At the PET-OMAD-S (machine-learned potential) level, As2KMg2Rb (P4mm) shows a shear modulus (Hill average) of 17.08 GPa, a Young's modulus (Hill average) of 41.90 GPa, an elastic constant C11 of 61.12 GPa, an elastic constant C12 of 9.24 GPa, an elastic constant C13 of 14.74 GPa and an elastic constant C33 of 35.44 GPa.
According to r²SCAN, Co2NiP6Si3 (C2) (-1.2% isotropic strain within the (010) plane) has a longest distance from Ni to its first shell of neighbours of 2.174 Å and a strain normal to the (010) plane of 1.608 %.
At the HSE level, Al4N3P (Pm) (+3% isotropic strain within the (001) plane) shows a computed smallest direct gap of 1.512 eV, an energy relative to the unstrained cell of 20.78 meV/atom and a mean in-plane stress, positive in tension of 8.672 GPa.
At the DD-r²SCANH level, I2LiRb (Cmcm) shows a computed band gap of 6.34 eV.
According to GGA-PBEsol, In2Ga2PAs3 (P3m1) has a computed band gap of 0.00 eV.
According to B3PW91, In2Te3 (I41md) has a volume of 43.3 Å³/atom. As measured, In2Te3 (F-43m) has a volume of 35.18 Å³/atom (diffraction).
According to optB86b-vdW, C5V4W (P-6m2) has a density of states within about 0.2 eV of the Fermi level of 0.948 states/eV per atom.
According to HISS, Br4FeLi (I-4) (with the lattice vectors of LiFeCl4) (remark: doubtful: it relaxed to a cell whose proportions differ from the given one's by over 8%) has a net magnetic moment of 0.83 μB/atom.
At the GGA-PBEsol level, AlAsIn3P2Sb (P1) (uniaxially strained by -1% along [010]) shows a lowest optical phonon at the zone centre (negative if imaginary) of 54.43 cm⁻¹.
At the PET-OMat-S (machine-learned potential) level, LaZn4 (I4/mmm) shows a volume of 19.6 Å³/atom. In experiments on LaZn4 (Cmcm), the volume is 20.01 Å³/atom (296 K, diffraction).
According to MS0, Ag2S3Si (Cc) (uniaxially strained by -3% along [010]) has an energy relative to the unstrained cell of 3.650 meV/atom and a uniaxial stress, positive in tension of -1.840 GPa.
According to r²SCAN, Al4Ba3O9 (R-3m) has a mean electron effective mass of 0.92 m_e.
At the MS1 level, BaO6Rh2 (P-31m) shows a volume of 14.9 Å³/atom.
At the GGA-PBEsol level, TeZn (P6422) (+2.25% [0001] uniaxial strain, lateral dimensions fixed) (remark: without LO-TO splitting) shows a highest zone-center phonon frequency of 188 cm-1. Measurements on unstrained TeZn (zinc blende, F-43m) find a highest zone-centre phonon of 177 cm⁻¹ (single crystal, 300 K, off-resonance Raman).
According to Tersoff (force field), wurtzite OZn (+2% [11-20] uniaxial strain, lateral dimensions fixed) has an energy relative to the unstrained cell of 2.693 meV/atom and a uniaxial stress, positive in tension of 3.487 GPa.
According to r²SCAN, Al2GeN4Zn (Pm) has a formation energy of -0.93 eV/atom.
According to HSE06+D3(BJ), GeS4Si3 (Cm) has a formation energy of -0.51 eV/atom.
According to evGW0@r²SCAN, HfS2 (C2/m) has a computed band gap of 2.07 eV. As measured, HfS2 (C6) has a band gap of 1.96 eV (indirect).
At the EV93 level, KRhSe2 (P-3m1) shows a hole mass (harmonic mean over directions) of 1.436 m_e.
At the r²SCAN level, PRhZr (F-43m) shows a volume of 17.6 Å³/atom.
According to PET-OMat-S+D3(BJ) (machine-learned potential), BiI2PS2 (Pm) (with the lattice vectors of BiPSe2I2) has a lowest optical phonon at the zone centre (negative if imaginary) of -210.1 cm⁻¹.
According to GGA-PBEsol, Al2GaN4Sc (P2/m) (remark: without LO-TO splitting) has a highest zone-center phonon frequency of 715 cm-1.
According to MACE-MPA-0 (machine-learned potential), AlCeLaO6Ti (R3) (remark: doubtful: the cell is unstable against strain in DFT) has a bulk modulus of 178 GPa.
According to HSE, PdRhTi4 (P4/mmm) (-1% isotropic strain within the (001) plane) (remark: without LO-TO splitting) has a highest zone-center phonon frequency of 342 cm-1.